Within LDA, NbSiO4 [I-4m2, No. 119] is found to have a density of electronic states g(E) within roughly 0.2 eV on either side of the Fermi level of 0.547 states/eV per atom.
AlBN2 [C2/m, No. 12] (at a pressure of 3 GPa) was studied in rev-vdW-DF2, where its a equals 12.48 angstrom, its b-axis length equals 2.735 angstrom, its lattice parameter c equals 5.010 angstrom, its theoretical density equals 2.731 g/cc, its average nearest-neighbor distance ⟨d_NN⟩ equals 1.533 angstrom and its minimum first-shell distance around N equals 1.415 angstrom.
Within LDA, ordered ZnSn0.5Ge0.5N2 [Pc, No. 7] (+1.5% uniaxial deformation along [001], cell otherwise fixed) (remark: doubtful: the differences between the cells may be largely numerical noise or rounding) is found to have an orientationally averaged effective hole mass (harmonic average) of 0.285 m0.
Within PBE, SrBaSb [Imm2, No. 44] (at the lattice parameters of BaSrBi) is found to have an average nearest-neighbor distance ⟨d_NN⟩ of 3.532 angstrom and a mean bond length between the Sb site and its 9 nearest neighbours of 3.706 angstrom.
Within PBEsol, ordered Na0.5Li0.5MoO2 [C2/m, No. 12] (+0.8% isotropic strain within the (100) plane) is found to have an a of 11.06 angstrom, a b-axis length of 2.833 angstrom, a lattice parameter c of 5.111 angstrom, a theoretical density of 5.981 g/cc, an average nearest-neighbor distance ⟨d_NN⟩ of 2.094 angstrom and a minimum first-shell distance around O of 2.048 angstrom.
Fe2Mn [C2/m, No. 12] (-2.4% isotropic strain within the (010) plane) was studied in MACE-MPA-0 (machine-learned potential), where its average volume per atom equals 10.3 Å^3/atom.
B1 MgO was studied in LDA, where its average volume per atom equals 9.2 Å^3/atom. When MgO (Fm-3m) is measured, the volume is 9.35 Å³/atom (300 K, diffraction).
Within PBE, Ge2SiC [Pmm2, No. 25] is found to have an enthalpy of formation of 0.40 eV/atom.
Within LDA, ordered Ge0.5Si2.5N4 [Pm, No. 6] (-0.8% isotropic strain within the (010) plane) is found to have an elastic strain energy of 2.396 meV atom⁻¹ and an avg. in-plane stress (+ = tension) of -4.397 GPa.
Within AM05, AlCu [R-3m, No. 166] is found to have a density of electronic states g(E) within roughly 0.2 eV on either side of the Fermi level of 0.342 states/eV per atom and a Fermi velocity averaged over the Fermi surface of 8.788 10⁵ m/s.
Within PBE, a sheet of WVS4 (+1.5% biaxial strain in its plane) is found to have an average nearest-neighbor distance ⟨d_NN⟩ of 2.387 angstrom, a distance between the outermost atomic planes of 3.017 angstrom, a minimum first-shell distance around V of 2.370 angstrom and a largest V–ligand distance in the first coordination shell of 2.402 angstrom.
MnSe [P6_3/mmc, No. 194] was studied in MACE-MPA-0 (machine-learned potential) (remark: not the ground state), where its average volume per atom equals 20.1 Å^3/atom. In the lab, MnSe (P63mc) shows a volume of 24.70 Å³/atom (diffraction).
ordered ZnS0.5Se0.25Te0.25 [P3m1, No. 156] was studied in LDA, where its enthalpy of formation equals -0.69 eV/atom.
B2NP [P-6m2, No. 187] was studied in r2SCAN+D3(BJ), where its a equals 2.907 angstrom, its lattice parameter c equals 7.255 angstrom, its theoretical density equals 2.083 g/cc and its average nearest-neighbor distance ⟨d_NN⟩ equals 1.678 angstrom.
HfSnS3Se [Cm] (-1% biaxial strain in the (001) plane) was studied in rev-vdW-DF2, where its elastic strain energy equals 1.484 meV atom⁻¹ and its avg. in-plane stress (+ = tension) equals -1.000 GPa.
ordered In0.5Ga0.5As0.5Sb0.5 [Pmm2, No. 25] was studied in PBE, where its frequency of the lowest Γ-point optical mode (negative values denote imaginary frequencies) equals 49.57 cm-1.
ordered In0.75Ga0.25Sb0.5As0.5 [P-4m2, No. 115] was studied in r2SCAN, where its average volume per atom equals 30.3 Å^3/atom.
SnSSe [R3m, No. 160] (uniaxial strain ε = +0.8% along [1-100]) was studied in PBEsol, where its a equals 7.541 angstrom, its lattice parameter c equals 18.30 angstrom, its theoretical density equals 5.108 g/cc, its average nearest-neighbor distance ⟨d_NN⟩ equals 2.621 angstrom, its minimum first-shell distance around Sn equals 2.574 angstrom and its largest Sn–ligand distance in the first coordination shell equals 2.714 angstrom.
Within PBEsol, an ultrathin sheet of TaScSe2Te2 (remark: doubtful: it includes the strain energy of another functional's geometry) is found to have an enthalpy of formation of -0.83 eV/atom.
Within PBE+U, wolframite-type MnMoO4 [P2/c] is found to have a net spin moment of 0.00 μB per atom.
Al4PtCoCu2 [Cmmm, No. 65] was studied in MACE-MPA-0 (machine-learned potential) (remark: doubtful: it relaxed to a cell whose proportions differ from the given one's by over 8%; without LO-TO splitting), where its top zone-centre optical mode equals 334 cm-1.
tetradymite-type Sb2SeTe2 [R-3m] (-1.6% biaxial strain in the (0001) plane) was studied in PBE+D3(BJ), where its a equals 4.125 angstrom, its lattice parameter c equals 29.72 angstrom, its theoretical density equals 6.571 g/cc, its average nearest-neighbor distance ⟨d_NN⟩ equals 2.974 angstrom, its minimum first-shell distance around Te equals 2.971 angstrom and its largest Te–ligand distance in the first coordination shell equals 2.971 angstrom. Experiment gives unstrained Sb2SeTe2 (rhombohedral tetradymite, R-3m) a = 4.178, c = 29.896 Å (300 K, hexagonal setting, powder XRD).
Within MACE-MPA-0 (machine-learned potential), Sn2PbBaO6 [Pm, No. 6] is found to have a frequency of the lowest Γ-point optical mode (negative values denote imaginary frequencies) of -42.55 cm-1.
Within HSE06@PBE, CdTe [P6_3mc, No. 186] is found to have a calculated VBM–CBM gap of 1.52 eV. As measured, CdTe (phase not stated) has a band gap of 1.5 eV (unstressed).
Within PBEsol, zinc-blende SnC is found to have a bulk modulus K of 136 GPa.
Fe2PdNi9 [Cmmm] was studied in EAM (force field), where its bulk modulus K equals 160 GPa.
Within PBEsol, AlYO3 [Imma, No. 74] (uniaxial strain ε = -1.5% along [100]) is found to have a conduction-band effective mass of 0.79 m0.
InGaS2 [P63mc] was studied in rVV10, where its calculated smallest valence-to-conduction band gap at the same k-point equals 0.558 eV.
AlPtCo2 [Pmmm, No. 47] (-0.8% isotropic strain within the (100) plane) was studied in EAM (force field), where its average volume per atom equals 13.1 Å^3/atom.
Y2GaAlO6 [Cm] was studied in PBEsol, where its average volume per atom equals 12.0 Å^3/atom.
MoHfCN [P3m1, No. 156] was studied in r2SCAN, where its density of electronic states g(E) within roughly 0.2 eV on either side of the Fermi level equals 0.614 states/eV per atom and its Fermi velocity averaged over the Fermi surface equals 3.531 10⁵ m/s.
Ru3Co2 [P-3m1] was studied in PBE, where its enthalpy of formation equals 0.58 eV/atom.